[hybrid DFT (HSE06)] PtFe3 (P63/mmc, hexagonal) (remark: doubtful: the cells may be in different spin or electronic states, so their differences needn't come from the stated change): density of states within about 0.4 eV of the Fermi energy = 0.429 states/eV per atom, spin polarisation of the electronic states near the Fermi level = -59.24 %, largest single-site spin moment (m_max) = 3.335 Bohr magnetons [lab value: PtFe3 (Pm-3m): ordered moment = 2.7 μB (for Fe)]
[DFT (LDA)] FeCuMnGe3 (Imma, orthorhombic): total magnetic moment per atom = 0.31 μ_B/atom